MgZn3STe3 (Amm2), [100] axis strained uniaxially by +1% / r²SCAN / hole mass (harmonic mean over directions): 0.351 m_e / energy relative to the unstrained cell: 0.436 meV/atom / uniaxial stress, positive in tension: 0.551 GPa
Cs2KZrOF5 (I4mm) / GGA-PBEsol (remark: doubtful) / hole mass (harmonic mean over directions): 3.550 m_e
BaSr2Mg3O6 (C2) / HLE16 / hole mass (harmonic mean over directions): 3.608 m_e
HgO (P3221), +1.5% biaxial strain in the (10-10) plane / r2SCAN+D3(BJ) (remark: doubtful) / hole mass (harmonic mean over directions): 1.596 m_e
C26H16Se2 (P21/c) / vdW-DF2 / hole mass (harmonic mean over directions): 2.265 m_e
Al4TeSe2S (P3m1) / rev-vdW-DF2 / hole mass (harmonic mean over directions): 0.318 m_e
Rb4TaNb3N8 (P-4) / r²SCAN / hole mass (harmonic mean over directions): 0.777 m_e / median energy of the optical transitions: 5.163 eV
Ge2N2O (Cmc21) / GGA-PBEsol / hole mass (harmonic mean over directions): 1.468 m_e
Bi2YS4I (C2/m) / r²SCAN (remark: doubtful: it relaxed to a cell whose proportions differ from the given one's by over 8%) / hole mass (harmonic mean over directions): 0.561 m_e
PdSiSe3 (C2/m), [100] axis strained uniaxially by -1% / rev-vdW-DF2 / hole mass (harmonic mean over directions): 1.427 m_e / energy relative to the unstrained cell: 0.210 meV/atom / uniaxial stress, positive in tension: -0.252 GPa
HfTeHI (R3m) / SOGGA11 / hole mass (harmonic mean over directions): 0.625 m_e
MoSe2 (molybdenum(IV) selenide) (P-6m2) / DFT-LDA / hole mass (harmonic mean over directions): 1.182 m_e; vs observed: MoSe2 (P63/mmc): hole mass = 0.6 m_e (monolayer, 80 K, micro-ARPES)
RbH3Cu2S2O10 (C2/m), keeping the KH3Cu2S2O10 lattice / r²SCAN (remark: doubtful) / hole mass (harmonic mean over directions): 2.973 m_e
GaS (R-3m), at 1 GPa / rSCAN / hole mass (harmonic mean over directions): 0.438 m_e
C14H18Ag2Cl4N2 (C2/m), -3% (001) biaxial strain / HISS (remark: doubtful) / hole mass (harmonic mean over directions): 2.213 m_e
Sn2Pb2GeSTe4 (Imm2), -1% (001) biaxial strain / GGA-PBEsol / hole mass (harmonic mean over directions): 0.073 m_e / energy relative to the unstrained cell: 2.828 meV/atom / mean in-plane stress, positive in tension: -1.436 GPa
Mg2Pb5S5Se2 (Cm), -3% uniaxial strain along [010] / HLE16 / hole mass (harmonic mean over directions): 0.380 m_e
C4H8N3O4As (P1) / rVV10 (remark: doubtful) / hole mass (harmonic mean over directions): 4.959 m_e
AgAlTe2 (silver aluminium telluride) (I-42d), +3% (100) biaxial strain / r2SCAN-L / hole mass (harmonic mean over directions): 0.313 m_e
Sr2Zr3O8 (C2/m) / GGA-PBEsol / hole mass (harmonic mean over directions): 2.186 m_e / shear modulus (Hill average): 48.30 GPa / Young's modulus (Hill average): 127.0 GPa / Poisson's ratio (Hill average): 0.315 / longitudinal speed of sound in a polycrystal: 6.057 km/s
In2Si2O7 (indium pyrosilicate) (P21/m), [100] axis strained uniaxially by +1.5% / optB88-vdW (remark: doubtful) / hole mass (harmonic mean over directions): 3.876 m_e
cubic perovskite strontium tin oxide, +3% (111) biaxial strain, out-of-plane dimension fixed / AM05 / hole mass (harmonic mean over directions): 1.135 m_e / energy relative to the unstrained cell: 24.27 meV/atom / mean in-plane stress, positive in tension: 9.333 GPa
SnGe2Br6 (C2/m) / rSCAN (remark: doubtful) / hole mass (harmonic mean over directions): 1.592 m_e
K4HgP2 (R-3m), +0.5% biaxial strain in the (11-20) plane / DFT-LDA (remark: doubtful) / hole mass (harmonic mean over directions): 2.191 m_e